First-principles data

compound  space group  method  remark  formation enthalpy [eV/atom]  experimental value
ScLi3As2  P-3m1, trigonal  DFT (PBEsol)  -  -0.93  -
Cs2Au2Te5Se  C2  r2SCAN meta-GGA  -  -0.53  -
BaCu4P2  R-3m  TM  -  -0.41  -
Al6PtCuRu4  C2/m, monoclinic  SCAN  doubtful: it includes the strain energy of another functional's geometry  -0.96  -
HfTiGe2C4  P3m1  r2SCAN+D3(BJ)  -  0.09  -
GaP  P-6m2, hexagonal  rSCAN  -  0.11  GaP (cubic, F-43m): formation enthalpy = -102 kJ/mol
PbSO  P2_12_12, orthorhombic  MACE-MPA-0 (machine-learned potential)  doubtful: it relaxed to a cell whose proportions differ from the given one's by over 8%  -0.61  -
Be2HgZnTe4  Pmm2  PET-OMAD-S (machine-learned potential)  -  -0.28  -
Sr2CuAg3Te4  C222  optPBE-vdW  -  -0.66  -
SnSbSe  Pmn21  r2SCAN meta-GGA  -  -0.08  -
rhombohedral KNbO3  R3m  r2SCAN+D3(BJ)  -  -2.81  KNbO3 (orthorhombic perovskite, Amm2): formation enthalpy = -1336 kJ/mol (powder, 298 K, oxide melt solution calorimetry with thermochemical cycle)
Rh2BaSb  R-3m, rhombohedral  MACE-MPA-0 (machine-learned potential)  -  -0.53  -
AgPtMg4Ge2  P-6m2, hexagonal  PET-OMat-S (machine-learned potential)  -  -0.27  -
InSbGeTe4  R3m  rVV10  -  -0.15  -
Hf3Si3N8  R-3m, rhombohedral  r2SCAN meta-GGA  -  -1.19  -
Mo4W3Nb2  P-3m1, trigonal  N12  -  -0.09  -
SnCdGe2As4  I-4, tetragonal  DFT-LDA  -  0.09  -
Sn2GaPtBa  Imm2, orthorhombic  optB88-vdW  -  -0.63  -
HfPt2Ag  P4/mmm  rev-vdW-DF2  doubtful: it includes the strain energy of another functional's geometry  -0.78  -
TaNbCN  Pmn21  DFT (PBEsol)  -  -0.95  -
Mg2CdO3  P-6m2  DFT (PBEsol)  -  -2.09  -
Pt2NbSSe5  P3m1, trigonal  r2SCAN+rVV10  -  -0.61  -
PtSBr2  P2_1/m, monoclinic  DFT-LDA  doubtful: it includes the strain energy of another functional's geometry  -0.47  -
Ca4KSb3  P4/mmm, tetragonal  r2SCAN meta-GGA  -  -0.97  -
ordered MgS0.8Te0.2  R3m, rhombohedral  r2SCAN meta-GGA  -  -1.50  -
In2MgSiN4  I-42m, tetragonal  MACE-MPA-0 (machine-learned potential)  -  -0.56  -
BiAl2SbO8  Cmmm, orthorhombic  HSE06 hybrid DFT  -  -1.89  -
ZnRh2Si2  P4/mbm, tetragonal  r2SCAN+rVV10  -  -0.46  -
SnHfGe2  P3m1  AM05  doubtful: it includes the strain energy of another functional's geometry  0.28  -
RbKAgAs  P21/m  PET-MAD-S 1.6 (machine-learned potential)  -  -0.49  -
CaBa2SbBr2Cl  P4/mmm, tetragonal  r2SCAN meta-GGA  -  -2.11  -
ordered HgS0.25Se0.5Te0.25  C2/m, monoclinic  PET-OMAD-S (machine-learned potential)  -  -0.09  -